Calculated properties

r2SCAN meta-GGA run on δ-Al₃Ni₂ finished: average energy of a set of vacancies = 2.19 eV
r2SCAN meta-GGA run on Heusler InAu₂Th finished: mean atomic volume = 22.8 Å3/atom [experiment: volume 22.09 Å³/atom (diffraction)]
r2SCAN meta-GGA run on potassium aluminate(111) surface (Fd3̄m, cubic) finished: VBM depth below vacuum = 3.63 eV
r2SCAN meta-GGA run on CoErSi (Pnma, orthorhombic) finished: mean atomic volume = 16.2 Å3/atom
r2SCAN meta-GGA run on Al₃Nb₂ (Fdd2, orthorhombic) finished: modulus of elasticity in shear = 87 GPa, modulus of elasticity in tension = 218 GPa
r2SCAN+rVV10 run on InGd₃O₆ (Ia3̄, cubic) finished: mean atomic volume = 15.0 Å3/atom
r2SCAN meta-GGA run on LaPtInH2 (P63/mmc) finished: magnetic moment = 0.00 μ_B/atom
r2SCANh run on Sr₁₆Ge₁₅VO₄₈ (Fm3̄m, cubic) finished: calculated density = 6.29 g/cc, signed distance to the hull of all other phases (positive above) = 76 meV/atom
r2SCAN+U run on CeCrSbO6 (P-31c) finished: ΔH_f = -2.55 eV atom⁻¹
r2SCAN+rVV10 run on SnCoNb (F4̄3m, cubic) finished: calculated density = 8.69 g/cc, signed distance to the hull of all other phases (positive above) = -143 meV/atom, atomisation energy per atom = 5.35 eV atom⁻¹ [experiment: density 8.51 g/cm³ (half-Heusler, polycrystal, 99.86% dense, spark plasma sintered, Archimedes)]
r2SCAN meta-GGA run on CoTiP (Pnma, orthorhombic) finished: mean atomic volume = 12.0 Å3/atom
r2SCAN+U run on V₂SrO₅(101) surface (Pmmn, orthorhombic) finished: adsorption energy of atomic hydrogen on a surface anion = -0.30 eV
the study of a defect (r2SCAN, against HSE06's band edges) run on SnIn₂ZnSb₄ (I4̄2m, tetragonal), interstitial Te (Teᵢ) finished: defect formation energy E_f (E_F at midgap, most favorable chemical potentials) = 2.39 eV, interstitial formation energy at mid-gap (elemental reference) = 1.66 eV
r2SCAN+rVV10 run on CrAu4 (I4/m), (121) surface finished: surface formation energy = 1.34 J m-2
derived from HSE06, and from the study of doping limits (r2SCAN, against HSE06's band edges) run on Ga3AlN4 (Pm) finished: doping-limit window width = 4.27 eV
r2SCAN meta-GGA run on Cu₄YSi₂ (P4₂/mnm, tetragonal) finished: mean atomic volume = 14.3 Å3/atom
r2SCAN+U run on Mn₂BaSi₂O₇(112) surface (C2/c, monoclinic) finished: surface formation energy = 0.88 J m-2
r2SCAN meta-GGA run on Sn₅Ba₃ (Cmcm, orthorhombic) finished: magnetic moment = 0.00 μ_B/atom
r2SCAN meta-GGA run on Ni₄Mn₂Zr₃ (P1̄, triclinic) finished: compression modulus = 143 GPa
r2SCAN with the RPA's correction run on SnHfO₄ (Cmmm, orthorhombic), neutral O vacancy (V(O)) finished: O vacancy formation energy with RPA correction = 5.24 eV
HSE06+MBD-FI (on r2SCAN+rVV10's structures) run on Ta2NiSe4 (P-3m1), scheme: MBD-FI, parts: layers finished: exfoliation energy at the HSE06+MBD-FI level = 22.4 meV/Å²
r2SCAN meta-GGA run on gallium nitride(101̄0) surface finished: surface formation energy = 1.87 J m-2
r2SCAN meta-GGA run on Zr3Ag4 (I4/mmm) (remark: the magnetic order is undecided) finished: largest atomic magnetic moment = 0.31 μ_B, μ_0M_s = 0.04 T, absolute spin polarisation at the Fermi level = 14 %, ferromagnetic stabilization energy relative to the lowest competing magnetic order = -2 meV per magnetic atom
derived from a search for surface states (r2SCAN) run on InCu₂BS₄ (I4̄, tetragonal) finished: surface-to-bulk band gap ratio (semilocal DFT) = 100 %
r2SCAN meta-GGA run on Ag24InSn7 (Imm2), dilute In solute finished: enthalpy of solution of the dopant = -0.28 eV, dissolution energy per dopant atom at saturation = -0.03 eV, volume change per dopant atom = -2.1 Å³, solute-vacancy binding energy = -0.03 eV
r2SCAN+rVV10 run on antiperovskite BiCa₃N (Pm3̄m, cubic) finished: mean atomic volume = 23.0 Å3/atom [experiment: volume 23.36 Å³/atom (diffraction)]
r2SCAN meta-GGA run on AuSi15B8P8 (C2), (22-3) surface finished: surface formation energy = 1.46 J m-2
r2SCAN meta-GGA run on Sc2TiO5 (Cmc21) finished: compression modulus = 173 GPa
HSE06 hybrid DFT run on KAsO3 (P-1) finished: computed E_g (direct) = 5.36 eV, computed band gap with SOC = 5.36 eV
r2SCAN meta-GGA run on Rh₂NiYB (P4/mmm, tetragonal) finished: calculated density = 8.71 g/cc, signed distance to the hull of all other phases (positive above) = -22 meV/atom, atomisation energy per atom = 5.91 eV atom⁻¹, electronic DOS g(E_F) = 0.05 per eV per atom
r2SCAN meta-GGA run on Pt₂W (Immm, orthorhombic) finished: calculated density = 20.97 g/cc, signed distance to the hull of all other phases (positive above) = -76 meV/atom, atomisation energy per atom = 6.78 eV atom⁻¹, electronic DOS g(E_F) = 0.55 per eV per atom
revTPSS run on Ni₄Mn (I4/m, tetragonal) finished: calculated density = 8.91 g/cc, electronic DOS g(E_F) = 0.98 per eV per atom